According to r2SCAN+D3(BJ), Zr2I5Cl (space group Amm2) has a lattice constant a of 6.488 Å, a lattice constant b of 12.79 Å, a lattice constant c of 7.230 Å, a density of 4.720 g/cm³ and a mean distance to the nearest neighbour of 2.777 Å.
According to PBE+U, trigonal BaNi2Ge2O8 (space group P-3) has a lattice constant a of 5.500 Å and a lattice constant c of 8.250 Å.
At the r2SCAN level, orthorhombic PtPd2Al (space group Fmmm) shows a lattice constant a of 7.566 Å, a lattice constant b of 7.719 Å, a lattice constant c of 8.035 Å, a density of 12.31 g/cm³ and a mean distance to the nearest neighbour of 2.561 Å.
At the r2SCAN level, Co2Cu3In5 (space group P3m1) shows a lattice constant a of 3.109 Å, a lattice constant c of 21.33 Å, a density of 8.210 g/cm³, a mean distance to the nearest neighbour of 2.659 Å, a shortest distance from Cu to its first shell of neighbours of 2.442 Å and a longest distance from Cu to its first shell of neighbours of 2.712 Å.
According to r2SCAN+D3(BJ), trigonal Ga3AlSe3S (space group P3m1) (under 4.5 GPa) has a lattice constant a of 3.628 Å, a lattice constant c of 30.20 Å, a density of 4.874 g/cm³, a mean distance to the nearest neighbour of 2.382 Å, a shortest distance from Ga to its first shell of neighbours of 2.329 Å and a longest distance from Ga to its first shell of neighbours of 2.447 Å.
Experimentally, SrBi2O4 (C2/m) has a = 19.301, b = 4.356, c = 6.105 Å (X-ray powder diffraction, on the paper's own axes). Experimentally, SrBi2O4 (C2/m) at ambient pressure has a density of 7.392 g/cm³ (from XRD lattice parameters). According to r2SCAN+D3(BJ), monoclinic SrBi2O4 (space group C2/m) (under 1 GPa) has a lattice constant a of 19.03 Å, a lattice constant b of 4.324 Å, a lattice constant c of 5.892 Å, a density of 7.813 g/cm³, a mean distance to the nearest neighbour of 2.132 Å and a shortest distance from O to its first shell of neighbours of 2.014 Å.
At the HSE06 level, Sr4PBiS (space group I4mm) shows a lattice constant a of 5.426 Å, a lattice constant c of 16.78 Å, a density of 4.185 g/cm³, a mean distance to the nearest neighbour of 2.929 Å, a shortest distance from S to its first shell of neighbours of 2.720 Å and a longest distance from S to its first shell of neighbours of 3.108 Å.
At the r2SCAN level, Mo2CrRuN4 (space group P-3m1) shows a lattice constant a of 2.835 Å, a lattice constant c of 10.92 Å, a density of 8.761 g/cm³ and a mean distance to the nearest neighbour of 2.107 Å.
According to r2SCAN, monoclinic Ge6Se5Te (space group C2/m) (under 4 GPa) has a lattice constant a of 13.04 Å, a lattice constant b of 3.942 Å, a lattice constant c of 11.15 Å, a density of 6.140 g/cm³, a mean distance to the nearest neighbour of 2.731 Å and a shortest distance from Ge to its first shell of neighbours of 2.708 Å.
At the HSE06 level, trigonal CdZn5SSe5 (space group P3m1) (-2.4% [11-20] uniaxial strain) shows a lattice constant a of 4.049 Å, a lattice constant c of 20.00 Å, a density of 5.151 g/cm³, a mean distance to the nearest neighbour of 2.445 Å, a shortest distance from Se to its first shell of neighbours of 2.460 Å and a longest distance from Se to its first shell of neighbours of 2.651 Å.
According to PBEsol, tetragonal MnFeZrGe2 (space group I-4m2) (+2% biaxial strain parallel to (110)) has a lattice constant a of 3.757 Å, a lattice constant c of 10.75 Å, a density of 7.606 g/cm³, a mean distance to the nearest neighbour of 2.479 Å, a shortest distance from Fe to its first shell of neighbours of 2.377 Å and a longest distance from Fe to its first shell of neighbours of 2.701 Å.
At the PBEsol level, monoclinic ordered Ge2.5Si0.5C2 (space group Cm) shows a lattice constant a of 9.689 Å, a lattice constant b of 3.177 Å, a lattice constant c of 9.552 Å, a density of 5.215 g/cm³, a mean distance to the nearest neighbour of 1.901 Å and a β of the conventional cell of 108.0 °.
According to PBEsol, monoclinic Sn5OSe4 (space group C2/m) (under 3 GPa) has a lattice constant a of 13.19 Å, a lattice constant b of 4.095 Å, a lattice constant c of 9.602 Å, a density of 6.750 g/cm³, a mean distance to the nearest neighbour of 2.694 Å and a mean distance from the O site to its 6 nearest neighbours of 2.576 Å.
At the r2SCAN level, tetragonal YRh2B2C (space group I4/mmm) (under 5 GPa) shows a lattice constant a of 3.740 Å, a lattice constant c of 10.27 Å, a density of 7.589 g/cm³, a mean distance to the nearest neighbour of 1.904 Å, a shortest distance from Rh to its first shell of neighbours of 2.160 Å and a longest distance from Rh to its first shell of neighbours of 2.160 Å.
At the HSE06 level, SiGe4 (space group R-3m) (at 4.5 GPa) shows a lattice constant a of 3.912 Å, a lattice constant c of 47.86 Å, a density of 5.005 g/cm³, a mean distance to the nearest neighbour of 2.388 Å, a shortest distance from Si to its first shell of neighbours of 2.368 Å and a longest distance from Si to its first shell of neighbours of 2.368 Å.
According to r2SCAN, cubic Y6LuGaO (space group F-43m) has a lattice constant a of 9.811 Å, a density of 5.586 g/cm³ and a mean distance to the nearest neighbour of 2.637 Å.
When unstrained BaCu2O2 (I41/amd) is measured, a = 5.722, c = 10.064 Å (diffraction). According to HSE06, BaCu2O2 (space group I41/amd) (+2% uniaxial strain along [001]) has a lattice constant a of 5.700 Å, a lattice constant c of 10.27 Å, a density of 5.903 g/cm³, a mean distance to the nearest neighbour of 2.012 Å, a shortest distance from Cu to its first shell of neighbours of 1.846 Å and a longest distance from Cu to its first shell of neighbours of 1.846 Å.
According to PBEsol, rhombohedral CuCrTe2 (space group R-3m) (under 2 GPa) has a lattice constant a of 3.866 Å, a lattice constant c of 23.10 Å, a density of 6.179 g/cm³, a mean distance to the nearest neighbour of 2.467 Å, a shortest distance from Cu to its first shell of neighbours of 2.403 Å and a longest distance from Cu to its first shell of neighbours of 2.403 Å.
According to PBEsol, Ni2Cu3 (space group Immm) (+1% biaxial strain in the (100) plane) has a lattice constant a of 2.460 Å, a lattice constant b of 3.564 Å, a lattice constant c of 12.56 Å, a density of 9.293 g/cm³, a mean distance to the nearest neighbour of 2.460 Å and a shortest distance from Ni to its first shell of neighbours of 2.460 Å.
At the PBEsol level, rhombohedral InAlS3 (space group R3c) shows a lattice constant a of 6.297 Å, a lattice constant c of 16.81 Å, a density of 4.106 g/cm³, a mean distance to the nearest neighbour of 2.420 Å, a shortest distance from Al to its first shell of neighbours of 2.393 Å and a longest distance from Al to its first shell of neighbours of 2.478 Å.
According to r2SCAN, monoclinic La3Ru2Ge3 (space group C2/m) (+1% biaxial strain parallel to (010)) has a lattice constant a of 16.47 Å, a lattice constant b of 4.482 Å, a lattice constant c of 5.307 Å, a density of 7.230 g/cm³, a mean distance to the nearest neighbour of 2.726 Å and a shortest distance from Ge to its first shell of neighbours of 2.411 Å.
At the PBEsol level, tetragonal FeIr4In3 (space group P4/mmm) (+1.2% biaxial strain parallel to (001)) shows a lattice constant a of 4.269 Å, a lattice constant c of 6.956 Å, a density of 15.31 g/cm³, a mean distance to the nearest neighbour of 2.726 Å, a shortest distance from Ir to its first shell of neighbours of 2.697 Å and a longest distance from Ir to its first shell of neighbours of 3.019 Å.
At the r2SCAN level, tetragonal Pd4CuAgSn2 (space group P4/nmm) (under 4 GPa) shows a lattice constant a of 4.413 Å, a lattice constant c of 12.91 Å, a density of 11.02 g/cm³, a mean distance to the nearest neighbour of 2.716 Å, a shortest distance from Pd to its first shell of neighbours of 2.679 Å and a longest distance from Pd to its first shell of neighbours of 3.375 Å.
According to PBEsol, orthorhombic PtCo2PdNi4 (space group Pmmm) (+0.5% [100] uniaxial strain) has a lattice constant a of 3.605 Å, a lattice constant b of 3.600 Å, a lattice constant c of 7.168 Å, a density of 11.68 g/cm³, a mean distance to the nearest neighbour of 2.539 Å and a shortest distance from Ni to its first shell of neighbours of 2.538 Å.
According to r2SCAN+rVV10, monoclinic CdGeI4 (space group C2/m) (under 8 GPa) has a lattice constant a of 14.39 Å, a lattice constant b of 3.993 Å, a lattice constant c of 6.811 Å, a density of 6.633 g/cm³, a mean distance to the nearest neighbour of 2.881 Å and a shortest distance from I to its first shell of neighbours of 2.874 Å.
At the HSE06 level, monoclinic YBi3Mo4N12 (space group C2) shows a lattice constant a of 10.88 Å, a lattice constant b of 9.866 Å, a lattice constant c of 6.179 Å, a density of 6.682 g/cm³, a mean distance to the nearest neighbour of 1.909 Å and a β of the conventional cell of 108.1 °.
As measured, unstrained CaS2C2O6F6 (R-3) has a = 5.605 Å (synchrotron X-ray powder diffraction). At the r2SCAN+D3(BJ) level, rhombohedral CaS2C2O6F6 (space group R-3) (+1.2% biaxial strain parallel to (0001)) (remark: doubtful: the pseudopotential, basis or grid may have caused an error) shows a lattice constant a of 5.303 Å, a lattice constant c of 30.95 Å and a density of 2.235 g/cm³.
At the HSE06 level, monoclinic Na3Mn2BiO6 (space group C2/m) shows a lattice constant a of 5.816 Å, a lattice constant b of 9.303 Å, a lattice constant c of 5.880 Å, a density of 5.433 g/cm³, a mean distance to the nearest neighbour of 2.067 Å and a β of the conventional cell of 111.6 °.
According to HSE06, trigonal Ti3Pt2NiGe3 (space group P3m1) has a lattice constant a of 4.122 Å, a lattice constant c of 10.11 Å, a density of 9.049 g/cm³ and a mean distance to the nearest neighbour of 2.485 Å.
According to r2SCAN, rhombohedral Pb5Sn2Se2Te5 (space group R3m) (under 2 GPa) has a lattice constant a of 4.456 Å, a lattice constant c of 76.34 Å, a density of 7.851 g/cm³, a mean distance to the nearest neighbour of 3.121 Å, a shortest distance from Sn to its first shell of neighbours of 3.017 Å and a longest distance from Sn to its first shell of neighbours of 3.142 Å.
At the HSE06 level, Zn4S3Te (space group R3m) shows a lattice constant a of 3.962 Å, a lattice constant c of 38.90 Å, a density of 4.571 g/cm³, a mean distance to the nearest neighbour of 2.377 Å, a shortest distance from S to its first shell of neighbours of 2.328 Å and a longest distance from S to its first shell of neighbours of 2.398 Å.
At the r2SCAN+rVV10 level, monoclinic PdCrTe4 (space group P2/m) shows a lattice constant a of 5.593 Å, a lattice constant b of 4.012 Å, a lattice constant c of 6.847 Å, a density of 7.229 g/cm³, a mean distance to the nearest neighbour of 2.697 Å and a β of the conventional cell of 90.12 °.